Calculated properties

Compound  Symmetry  Case  Theory  Remark  Volume [Å³ per atom]  measured
orthorhombic BaPtGaSn2 intermetallic  Imm2, orthorhombic  -  optB88-vdW  -  27.1  -
tetragonal SrCuIn3 intermetallic  I4mm, tetragonal  -  r2SCAN+SOC  -  24.8  -
monoclinic PtS2Cl2  C2/m, monoclinic  -  vdW-DF3-opt2  -  20.6  -
rhombohedral Cd4PbTe5 (cadmium lead telluride)  R3m, rhombohedral  -  r²SCAN  -  37.5  -
monoclinic SrAl2O4 (strontium aluminum oxide)  P21/m, monoclinic  -  SevenNet-0 (machine-learned potential)  -  11.4  SrAl2O4 (P21): volume = 13.71 Å³/atom (diffraction)
chalcopyrite CuGaS2  I-42d  -  rev-vdW-DF2  -  19.1  volume = 18.75 Å³/atom (diffraction)
PtAu3  C2/m  -1.2% biaxial strain in the (001) plane  SG4  -  16.3  -
orthorhombic Bi2O2S  Pnnm, orthorhombic  under uniaxial strain of +1% in the [001] direction  LDA  doubtful  17.3  -